Computed values

trigonal SnSi11 [P3m1, no. 156] was studied in GFN1-xTB (tight binding) (remark: doubtful: so small a gap may close between the k-points), where its calculated band gap equals 0.02 eV. Within PBEsol, monoclinic GeSi11 [Cm, no. 8] (ε_biax = -0.8% in the (001) plane) is found to have an energy relative to the unstrained cell of 1.502 meV/atom and a mean in-plane stress, positive in tension of -1.488 GPa. Within PBE, L12 TiPt3 is found to have a volume of 15.3 Å³/atom. Experimentally, TiPt3 (Pm-3m) has a volume of 14.80 Å³/atom (diffraction). rhombohedral Mg2TiSiO6 [R3, no. 146] (uniaxially strained by +3% along [0001]) was studied in rigid-ion Morse (force field), where its volume equals 10.1 Å³/atom. Within r²SCAN, orthorhombic LiCr3O8 [Pnnm, no. 58] (collinear AFM, moments changing sign from one (001) plane to the next) is found to have a volume of 11.6 Å³/atom. Within rev-vdW-DF2, triclinic Se5S [P1, no. 1] (uniaxially strained by +2% along [001], zero transverse strain) is found to have a hole mass (harmonic mean over directions) of 0.325 m_e, an energy relative to the unstrained cell of 2.215 meV/atom and a uniaxial stress, positive in tension of 1.479 GPa. orthorhombic ordered Ta0.25Nb0.75As0.5Sb0.5 [Pmm2, no. 25] was studied in PBEsol, where its density equals 9.331 g/cm³, its mean distance to the nearest neighbour equals 2.665 Å, its lattice constant a equals 3.548 Å, its lattice constant b equals 3.554 Å, its lattice constant c equals 12.04 Å and its mean distance from the Sb site to its 6 nearest neighbours equals 2.752 Å. Within r²SCAN, AlN [Fm-3m] (at 6 GPa) is found to have a hole mass (harmonic mean over directions) of 0.581 m_e.